Q: What does DFT (r2SCAN) give for tetragonal Cd4 Te5 Zn1 in #119?
A: The softest optical mode frequency at q = 0 (negative if unstable) is 30.10 1/cm.

Task: estimate the hybrid DFT (HSE06) result for CuYTe2 in R3m (on the lattice of CuInTe2).
Answer: softest optical mode frequency at q = 0 (negative if unstable) 13.80 1/cm

Q: What does GW (G0W0 from r²SCAN) give for monoclinic As1 F4 K1 in #5?
A: The computed VBM–CBM gap is 8.4 eV.

Q: What does PBEsol+DMFT give for tetragonal Co2 Ga1 W1 in #123?
A: The maximum long-time d-shell magnetic moment in the paramagnetic phase is 0.148 μ_B, the largest unscreened (instantaneous) d-shell local moment is 1.419 μ_B and the quasiparticle mass enhancement is 1.373.

Task: estimate the DFT (r2SCAN) result for tetragonal Mg1 Te2 Zn1 in #115 (-2.25% biaxial strain in (001), no Poisson relaxation).
Answer: total energy per atom referenced to zero strain 9.553 meV/atom and direction-averaged in-plane stress σ_ip (positive for tension) -2.299 GPa

Task: estimate the DFT (PBEsol) result for tetragonal Ni5 Pd1 V2 in #139.
Answer: magnetic moment 0.3 Bohr magnetons per atom

Q: What does r²SCANh give for ScGaAu2O6 in P2/m (remark: doubtful: it includes the strain energy of another functional's geometry)?
A: The formation energy referenced to the Cmmm phases of ScAuO3 and GaAuO3 is 15.34 meV/atom.

Task: estimate the DFT (PBEsol) result for delafossite CuFeO2 (remark: doubtful: it relaxed to a cell whose proportions differ from the given one's by over 8%).
Answer: mean density of states in a window of roughly ±0.2 eV centred on E_F 0.776 states/eV per atom, Fermi velocity averaged over the Fermi surface 1.004 10⁵ m/s, degree of spin polarisation around E_F -96.67 % and largest single-site spin moment (m_max) 0.950 μ_B
When it is measured, the ordered moment is 4.4 μB (for Fe, by neutron diffraction).